Benchmark for Ag6GeO4(SO4) (I41/amd)

Volume. Measurements give 14.42 Å³/atom (diffraction). Calculations give 13.92 Å³/atom with r2SCAN, 14.71 Å³/atom with MACE-MPA-0 (machine-learned potential), 14.65 Å³/atom with SevenNet-l3i5 (machine-learned potential), 13.97 Å³/atom with r2SCANh, 13.59 Å³/atom with SCAN+rVV10, 13.53 Å³/atom with PBEsol, 13.65 Å³/atom with r2SCAN+rVV10, 14.32 Å³/atom with MS-PBEl and 14.57 Å³/atom with HSE06.

Lattice constant a. In the lab it is 7.149 Å (diffraction). Calculations give 6.978 Å with r2SCAN.

Lattice constant c. Measurements give 18.063 Å (diffraction). Calculations give 18.29 Å with r2SCAN.